Simulation summary

Crystal & Space group & Case & lab value & Functional & Remark & Result \\
\hline
cuprite (Cu$_{2}$O) & - & (311) facet, 6.4 Å thick film & - & r2SCAN meta-GGA & - & mean distance to the nearest neighbour 1.874 Å; distance between the film's outermost nuclei 4.919 Å; shortest distance between two atoms 1.836 Å \\
Co3PtAl4 & P4/mmm & Ge substituting for Al, 1 in 16 & - & r2SCAN meta-GGA & - & density of states within about 0.4 eV of the Fermi level 0.447 states/eV per atom \\
rhombohedral Po$_{2}$Bi$_{2}$Se & R$\bar{3}$m, no. 166 & neutral point defect Se$_{Bi}$, 35-atom host supercell, chemical potentials taken from the elemental phases & - & HSE06+D3(BJ) & doubtful: it includes the strain energy of another functional's geometry & formation energy 1.58 eV \\
RuRh2Pt6 & C2/m & - & - & DFT-LDA & doubtful: it includes the strain energy of another functional's geometry & formation energy 0.01 eV per atom \\
trigonal Ga$_{3}$Al$_{3}$As$_{2}$Sb$_{4}$ & P3m1, no. 156 & - & - & HISS & - & theoretical widest gap near the Fermi level 0.443 eV; theoretical gap between filled and empty levels 0.443 eV \\
monoclinic Ag$_{4}$PdSn intermetallic & C2, no. 5 & - & - & DFT (PBEsol) & - & formation energy -0.12 eV per atom \\
hexagonal Sc$_{3}$CoAl$_{3}$Sn$_{2}$ intermetallic & P$\bar{6}$2m, no. 189 & - & - & r2SCAN meta-GGA & - & formation energy -0.61 eV per atom \\
(111)-oriented L12 Fe$_{3}$Ni surface & - & 8.0 Å thick film & - & rVV10 & - & work function 5.26 eV \\
monoclinic hafnium vanadium tin sulfide HfV$_{2}$SnS$_{8}$ & Pm, no. 6 & - & - & rev-vdW-DF2 & - & magnetic moment 0.16 μB per atom \\
Mo3RbSe3 & #176 & (0001)-oriented surface, 4.5 Å thick layer & - & DFT-LDA & doubtful: the gap is so narrow that the bands may be crossed or inverted & theoretical smallest direct gap 0.122 eV \\
orthorhombic hafnium titanium molybdenum nitride Hf$_{2}$TiMoN$_{2}$ & Amm2, no. 38 & - & - & r2SCAN+D3(BJ)-ATM+SOC & - & density of states within about 0.2 eV of the Fermi level 0.476 states/eV per atom \\
monoclinic Sr$_{2}$Mg$_{2}$Ag$_{3}$AuZn$_{2}$ & C2, no. 5 & - & - & DFT (PBEsol) & - & density 6.577 g/cm³; mean distance to the nearest neighbour 2.760 Å; lattice constant a 5.997 Å; lattice constant b 12.29 Å; lattice constant c 6.011 Å; β of the conventional cell 93.71 ° \\
tetragonal AgInGa$_{2}$ intermetallic & P4/mmm, no. 123 & - & - & DFT (PBEsol) & - & density of states within about 0.4 eV of the Fermi level 0.358 states/eV per atom \\
triclinic Zr$_{2}$S$_{3}$OI$_{4}$ & P1, no. 1 & - & - & DFT-LDA & - & electron effective mass 1.64 electron masses \\
Sn2TeS6 & P-31m & sheet, 4 layers & - & r2SCAN+D3(BJ) & doubtful: the cell may not be fully relaxed & electron affinity 5.05 eV \\
triclinic magnesium bismuth fluoride MgBi$_{2}$F$_{12}$ & P$\bar{1}$, no. 2 & - & - & HSE06+D3 & - & theoretical band gap 4.78 eV \\
hexagonal sodium beryllium arsenide NaBeAs & P6$_{3}$/mmc, no. 194 & - & - & HSE06 hybrid DFT & - & theoretical widest gap near the Fermi level 1.979 eV; theoretical gap between filled and empty levels 1.979 eV \\
(010)-oriented orthorhombic nickel germanide Ni$_{5}$Ge surface & Cmmm, no. 65 & 5.2 Å thick film & - & DFT-LDA & - & work function 5.11 eV \\
D019 Fe$_{3}$Ga & - & - & Fe3Ga (Fm-3m): ordered moment = 2.18 μB (for Fe, 298 K, site D) & HSE06 hybrid DFT & - & density of states within about 0.4 eV of the Fermi level 0.370 states/eV per atom; spin polarisation near the Fermi level -36.89 %; largest spin moment on one atom 2.990 μB \\
tetragonal HfZr$_{4}$Zn intermetallic & P4/mmm, no. 123 & (110) facet, 6.6 Å thick film & - & r2SCAN meta-GGA & - & density of states within about 0.2 eV of the Fermi level 1.353 states/eV per atom \\
monoclinic Pd$_{7}$ZnSb$_{2}$As$_{2}$ & C2/m, no. 12 & - & - & HSE06 hybrid DFT & - & density of states within about 0.4 eV of the Fermi level 0.345 states/eV per atom \\
trigonal SiC & P3m1, no. 156 & point defect Ir$_{Si}$ (site 5 of 5), 1 out of 20 & - & DFT-LDA & doubtful: it includes the strain energy of another functional's geometry & substitution energy 4.60 eV \\
(10$\bar{1}$1)-oriented rhombohedral cobalt telluride Co$_{5}$Te$_{6}$ surface & R$\bar{3}$, no. 148 & 5.4 Å thick film & - & SG4 & doubtful: it includes the strain energy of another functional's geometry & surface energy 0.64 J/m² \\
wolframite-type GaTaO4 & P2/c & - & band gap = 4.61 eV (powder, diffuse reflectance) & r2SCAN50 & - & theoretical widest gap near the Fermi level 8.644 eV; theoretical gap between filled and empty levels 8.644 eV \\
TaMnPt2 & P4/mmm & Nb substituting for Ta, 1 in 8 & - & MACE-MPA-0 (machine-learned potential) & - & substitution energy 0.28 eV \\
Cd2HgTe3 & Imm2 & (010) surface, 13.8 Å film & - & MS-PBEl & - & electron affinity 4.12 eV \\
rhombohedral BaRhCu$_{2}$ intermetallic & R$\bar{3}$m, no. 166 & - & - & DFT (PBEsol) & - & volume 20.9 Å³ per atom \\
K2HN3C3O3 & Cmcm & neutral C vacancy (site 1 of 2), 24-atom cell, from the pure elements & - & PBEsol+D3 & doubtful: it includes the strain energy of another functional's geometry & formation energy 3.68 eV \\
tetragonal palladium cadmium phosphide Pd$_{5}$CdP & P4/mmm, no. 123 & point defect Se$_{P}$, 1 out of 4 & - & DFT-LDA & - & density of states within about 0.4 eV of the Fermi level 0.391 states/eV per atom \\
(110)-oriented B1 NdN surface & - & 5.3 Å thick film & - & DFT (PBEsol) & - & surface energy 1.63 J/m² \\
tetragonal strontium rhodium iridium germanide SrRhIrGe$_{2}$ & I$\bar{4}$m2, no. 119 & neutral point defect Ge$_{Rh}$, 25-atom host supercell, chemical potentials taken from the elemental phases & - & mBEEF & doubtful: it includes the strain energy of another functional's geometry & formation energy 2.79 eV \\
CuP2O4H4 & P21/c & - & - & HISS & - & theoretical gap between filled and empty levels 5.309 eV; largest spin moment on one atom 0.821 μB \\